PBEsol run on TaVN2 (P-6) finished: formation energy from the elements = -1.29 eV/atom
PET-OMat-S (machine-learned potential) run on Mg4Se3S (Pm-3m) finished: formation energy from the elements = -1.27 eV/atom
PBE run on Mg2TiGeO6 (R3) finished: formation energy from the elements = -2.50 eV/atom
LDA run on LiBiCl4 (C2/m), two-dimensional crystal, 1L nanosheet finished: formation energy from the elements = -1.43 eV/atom
rSCAN run on B20 CoSi (P213) (remark: doubtful: it includes the strain energy of another functional's geometry) finished: formation energy from the elements = -0.47 eV/atom [experimental value: formation enthalpy = -24 kcal/mol (FeSi type)]
PBEsol run on A15 niobium stannide finished: formation energy from the elements = -0.22 eV/atom [experimental value: NbSn0.3333 (alloy, Pm-3n): formation enthalpy = -21.59 kJ/mol (298 K, Knudsen effusion mass spectrometry at high temperature)]
vdW-DF run on In3PAsSb (Cm) finished: formation energy from the elements = -0.19 eV/atom
PBEsol run on IrCoGeSi (P2_1) (remark: doubtful: it includes the strain energy of another functional's geometry) finished: formation energy from the elements = -0.43 eV/atom
PBE run on CoNiBr4 (C2/m), two-dimensional crystal, 1L nanosheet (remark: doubtful: it includes the strain energy of another functional's geometry) finished: formation energy from the elements = -0.50 eV/atom
PW91 run on SrCaOsH6 (F-43m) finished: formation energy from the elements = -0.60 eV/atom
rev-vdW-DF2 run on In3Se2S (Cm) finished: formation energy from the elements = -0.52 eV/atom
PBE run on Cd3Hg2S3Se2 (R3m) finished: formation energy from the elements = -0.45 eV/atom
PBEsol run on ScAl2B5N8 (Cm) finished: formation energy from the elements = -1.00 eV/atom
PET-MAD-S 1.6+D3(BJ) (machine-learned potential) run on W2MoSi6 (C222) finished: formation energy from the elements = -0.37 eV/atom
PBEsol run on YScInN3 (Imm2) (remark: doubtful: it includes the strain energy of another functional's geometry) finished: formation energy from the elements = -1.44 eV/atom
PBE+D3(BJ) run on WS2 (P63/mmc), sheet, 1 layer finished: formation energy from the elements = -0.87 eV/atom
PBEsol run on sulvanite-type copper tantalum sulfide (P-43m) finished: formation energy from the elements = -0.63 eV/atom
PBEsol run on MoSiC2 (R3m) (remark: doubtful: it includes the strain energy of another functional's geometry) finished: formation energy from the elements = 0.28 eV/atom
PBEsol run on cadmium germanium nitride (CdGeN2) (P3m1) finished: formation energy from the elements = 0.22 eV/atom
SevenNet-0 (machine-learned potential) run on manganese monosulfide (MnS) (Fm-3m) (remark: not the ground state) finished: formation energy from the elements = -0.50 eV/atom [experimental value: MnS (alabandite, Fm-3m): formation enthalpy = -49 kcal/mol (298 K)]
optB88-vdW run on Sr2HfZrO6 (I4/m) (remark: doubtful: it includes the strain energy of another functional's geometry) finished: formation energy from the elements = -3.74 eV/atom
PBEsol run on Cu6Hg3As4S12 (R3) finished: formation energy from the elements = -0.23 eV/atom
PBE run on BaSrOI2 (Ima2) finished: formation energy from the elements = -2.24 eV/atom
PET-OMAD-S (machine-learned potential) run on Ti3Sn (Pm-3m) finished: formation energy from the elements = -0.32 eV/atom
vdW-DF run on Na3Ag2F5 (Immm) finished: formation energy from the elements = -2.32 eV/atom
PET-OMAD-S (machine-learned potential) run on Sn2GeSi (R3m) finished: formation energy from the elements = 0.07 eV/atom
PBE+D3(BJ) run on BiSbS2I2 (Pmc2_1) finished: formation energy from the elements = -0.60 eV/atom
SevenNet-0 (machine-learned potential) run on Pb3Zr2TiO9 (P3m1) finished: formation energy from the elements = -2.42 eV/atom
RPBE run on YSc3Ga2N6 (Pmm2) (remark: doubtful: it includes the strain energy of another functional's geometry) finished: formation energy from the elements = -1.19 eV/atom
r2SCAN+D4 run on AlB3N4, two-dimensional crystal (remark: doubtful: it includes the strain energy of another functional's geometry) finished: formation energy from the elements = -1.04 eV/atom
r2SCAN+D3(BJ) run on SnSe2 (P6222) (remark: doubtful: it includes the strain energy of another functional's geometry) finished: formation energy from the elements = -0.12 eV/atom [experimental value: SnSe2 (P-3m1): formation enthalpy = -124.7 kJ/mol (298 K)]
r2SCAN+rVV10 run on Al3InP2O10 (P1) (remark: doubtful: it includes the strain energy of another functional's geometry) finished: formation energy from the elements = -2.79 eV/atom